DFT results

We ran PET-OMat-S (machine-learned potential) on 2H-SiC (uniaxial [1-100] strain of -1.6%) and found that its average κ_L at 300 K is 458.8 W m⁻¹ K⁻¹, its κ_L (⊥ c, 300 K) is 496.1 W m⁻¹ K⁻¹, its c-axis phonon thermal conductivity κ_ph at T = 300 K is 384.4 W m⁻¹ K⁻¹ and its isotropic average of the lattice thermal conductivity tensor at 300 K in the absence of isotopic disorder is 516.0 W m⁻¹ K⁻¹. Measurements on unstrained SiC (4H, P63mc) find a thermal conductivity of 345 W/(m K) (single crystal, along c, 300 K, semi-insulating). Measurements on unstrained SiC (hexagonal α, P63mc) find a thermal conductivity of 490 W/(m K) (single crystal, in the basal plane, 298 K). Measurements on unstrained SiC (α, P63mc) find a thermal conductivity of 490 W/(m K) (300 K).

When TiSi3C4 in P-4m2, No. 115 (P = 4 GPa) is calculated with PET-OMat-S (machine-learned potential), the average κ_L at 300 K is 116.7 W m⁻¹ K⁻¹, the κ_L (⊥ c, 300 K) is 145.5 W m⁻¹ K⁻¹, the c-axis phonon thermal conductivity κ_ph at T = 300 K is 58.93 W m⁻¹ K⁻¹ and the isotropic average of the lattice thermal conductivity tensor at 300 K in the absence of isotopic disorder is 130.4 W m⁻¹ K⁻¹.

When CdZnSSe in R3m is calculated with PET-MAD-S 1.6 (machine-learned potential), the average κ_L at 300 K is 10.30 W m⁻¹ K⁻¹, the κ_L (⊥ c, 300 K) is 10.75 W m⁻¹ K⁻¹, the c-axis phonon thermal conductivity κ_ph at T = 300 K is 9.397 W m⁻¹ K⁻¹ and the isotropic average of the lattice thermal conductivity tensor at 300 K in the absence of isotopic disorder is 10.74 W m⁻¹ K⁻¹.

We ran r2SCAN+D3(BJ) on AlTe in R-3m, No. 166 (remark: doubtful: two programs disagree under rev-vdW-DF2) and found that its average κ_L at 300 K is 12.01 W m⁻¹ K⁻¹, its κ_L (⊥ c, 300 K) is 17.27 W m⁻¹ K⁻¹ and its isotropic average of the lattice thermal conductivity tensor at 300 K in the absence of isotopic disorder is 12.94 W m⁻¹ K⁻¹.

We ran r2SCAN+D3(BJ) on Zr2HfS6 in P-31m, No. 162 and found that its average κ_L at 300 K is 8.721 W m⁻¹ K⁻¹, its κ_L (⊥ c, 300 K) is 11.96 W m⁻¹ K⁻¹, its c-axis phonon thermal conductivity κ_ph at T = 300 K is 2.245 W m⁻¹ K⁻¹ and its isotropic average of the lattice thermal conductivity tensor at 300 K in the absence of isotopic disorder is 8.797 W m⁻¹ K⁻¹.

We ran PET-OMat-S (machine-learned potential) on HgCdS2 in P-4m2, No. 115 and found that its average κ_L at 300 K is 2.022 W m⁻¹ K⁻¹, its κ_L (⊥ c, 300 K) is 2.289 W m⁻¹ K⁻¹, its c-axis phonon thermal conductivity κ_ph at T = 300 K is 1.488 W m⁻¹ K⁻¹ and its isotropic average of the lattice thermal conductivity tensor at 300 K in the absence of isotopic disorder is 2.044 W m⁻¹ K⁻¹.

We ran PET-MAD-S 1.6 (machine-learned potential) on ScAlN2 in P3m1 (-2.25% uniaxial strain along [11-20]) and found that its average κ_L at 300 K is 67.01 W m⁻¹ K⁻¹, its κ_L (⊥ c, 300 K) is 74.49 W m⁻¹ K⁻¹, its c-axis phonon thermal conductivity κ_ph at T = 300 K is 52.05 W m⁻¹ K⁻¹ and its isotropic average of the lattice thermal conductivity tensor at 300 K in the absence of isotopic disorder is 67.04 W m⁻¹ K⁻¹.

We ran r2SCAN on CaHgF4 in P4/mmm (1 + 1 superlattice) and found that its average κ_L at 300 K is 3.270 W m⁻¹ K⁻¹, its κ_L (⊥ c, 300 K) is 3.471 W m⁻¹ K⁻¹, its c-axis phonon thermal conductivity κ_ph at T = 300 K is 2.868 W m⁻¹ K⁻¹ and its isotropic average of the lattice thermal conductivity tensor at 300 K in the absence of isotopic disorder is 3.274 W m⁻¹ K⁻¹.

We ran PET-MAD-S 1.6 (machine-learned potential) on Si in Ia-3 (+1.2% uniaxial strain along [111]) (remark: metallic, and in good metals electrons carry most of the heat; the lattice part leaves out scattering by electrons, so may be too high) and found that its average κ_L at 300 K is 36.73 W m⁻¹ K⁻¹, its κ_L (⊥ c, 300 K) is 36.05 W m⁻¹ K⁻¹, its c-axis phonon thermal conductivity κ_ph at T = 300 K is 38.07 W m⁻¹ K⁻¹ and its isotropic average of the lattice thermal conductivity tensor at 300 K in the absence of isotopic disorder is 37.96 W m⁻¹ K⁻¹. As measured, unstrained Si (Ia-3) has a thermal conductivity of 20 W/(m K) (polycrystal, 300 K, measured total).

When rock-salt BaTe in Fm-3m is calculated with PBEsol, the average κ_L at 300 K is 8.134 W m⁻¹ K⁻¹ and the isotropic average of the lattice thermal conductivity tensor at 300 K in the absence of isotopic disorder is 8.368 W m⁻¹ K⁻¹.

When Zn8SeTe7 in P-42m, No. 111 is calculated with PET-MAD-S 1.6 (machine-learned potential) (remark: doubtful), the average κ_L at 300 K is 17.93 W m⁻¹ K⁻¹, the κ_L (⊥ c, 300 K) is 17.50 W m⁻¹ K⁻¹, the c-axis phonon thermal conductivity κ_ph at T = 300 K is 18.79 W m⁻¹ K⁻¹ and the isotropic average of the lattice thermal conductivity tensor at 300 K in the absence of isotopic disorder is 18.60 W m⁻¹ K⁻¹.

We ran r2SCAN on IrHfLiSi in F-43m, No. 216 and found that its average κ_L at 300 K is 13.29 W m⁻¹ K⁻¹ and its isotropic average of the lattice thermal conductivity tensor at 300 K in the absence of isotopic disorder is 13.41 W m⁻¹ K⁻¹.

We ran PET-OMat-S (machine-learned potential) on ZnMg3O4 in Pmm2, No. 25 and found that its average κ_L at 300 K is 21.70 W m⁻¹ K⁻¹ and its isotropic average of the lattice thermal conductivity tensor at 300 K in the absence of isotopic disorder is 22.35 W m⁻¹ K⁻¹.

We ran PBEsol on GaAlN2 in P3m1, No. 156 ((3+3) SL) and found that its average κ_L at 300 K is 124.4 W m⁻¹ K⁻¹, its κ_L (⊥ c, 300 K) is 155.6 W m⁻¹ K⁻¹, its c-axis phonon thermal conductivity κ_ph at T = 300 K is 61.87 W m⁻¹ K⁻¹ and its isotropic average of the lattice thermal conductivity tensor at 300 K in the absence of isotopic disorder is 134.5 W m⁻¹ K⁻¹.

When HfSiO4 in I41/amd, No. 141 is calculated with PET-OMat-S (machine-learned potential), the average κ_L at 300 K is 17.33 W m⁻¹ K⁻¹, the κ_L (⊥ c, 300 K) is 16.08 W m⁻¹ K⁻¹, the c-axis phonon thermal conductivity κ_ph at T = 300 K is 19.85 W m⁻¹ K⁻¹ and the isotropic average of the lattice thermal conductivity tensor at 300 K in the absence of isotopic disorder is 17.45 W m⁻¹ K⁻¹. When it is measured, the thermal conductivity is 11 W/(m K) (polycrystal, 295 K) and the thermal conductivity is 13.3 W/(m K) (polycrystal, 97.6% dense, 303 K, laser flash and hot disk).

When InAl3As4 in P-43m (+0.8% uniaxial strain along [001]) is calculated with PET-MAD-S 1.6 (machine-learned potential), the average κ_L at 300 K is 27.79 W m⁻¹ K⁻¹, the κ_L (⊥ c, 300 K) is 27.79 W m⁻¹ K⁻¹, the c-axis phonon thermal conductivity κ_ph at T = 300 K is 27.78 W m⁻¹ K⁻¹ and the isotropic average of the lattice thermal conductivity tensor at 300 K in the absence of isotopic disorder is 27.86 W m⁻¹ K⁻¹.